Calculated properties

Pd-Sn compound PdSn4 [Ccce] | vdW-DF | ΔE_f: -0.1 eV/atom; vs observed: formation enthalpy -135 kJ/mol
RbTlO [P4/nmm] | revPBE+D3(BJ) (remark: doubtful: it relaxed to a cell whose proportions differ from the given one's by over 8%) | ΔE_f: -0.8 eV/atom